Calculated properties

PET-OMat-S (machine-learned potential) run on CuPt-type GaAs0.5Sb0.5, +2.4% isotropic strain within the (11-20) plane finished: strain energy per atom = 10.38 meV per atom, average in-plane stress (σ_xx + σ_yy)/2 (tensile > 0) = 2.452 GPa
GGA-PBE run on Ti2Si (space group R-3m) finished: ΔE_f = -0.2 eV/atom
GGA-PBE run on B2 ZrRu (space group Pm-3m), at 4 GPa finished: volume per atom = 17 Å³ per atom [experiment: ZrRu (Pm-3m) at ambient pressure: volume = 17.16 Å³/atom (diffraction)]
PBEsol+D3 run on Al5InP6 (space group P31m) finished: volume per atom = 21 Å³ per atom
GGA-PBE run on open-framework Si (Si24) (space group Cmcm) finished: volume per atom = 22 Å³ per atom [experiment: Si (Fd-3m): volume = 20.02 Å³/atom (298 K, diffraction)]
GGA-PBEsol run on Ga2ZnNa6 (space group C2/m) finished: density = 2.443 g/cm3, nearest-neighbor distance averaged over all atoms = 2.875 angstrom, a = 9.123 angstrom, b-axis lattice constant = 5.293 angstrom, unit-cell parameter c = 10.13 angstrom, lattice parameter β (conventional cell) = 107.7 °
GLLB-SC run on AlGaIn2N4 (space group Pm), uniaxially strained by +2% along [010], zero transverse strain finished: harmonic mean of the directional hole effective masses = 0.410 m_e
SevenNet-l3i5 (machine-learned potential) run on AlZr3Hf3Ge (space group R-3) finished: elastic stiffness coefficient c44 = 50.26 GPa, polycrystalline Poisson's ratio ν (Hill average) = 0.342, longitudinal acoustic velocity (polycrystalline average) = 4.112 km/s, polycrystalline transverse sound velocity = 2.013 km/s, θ_D^el = 247.3 K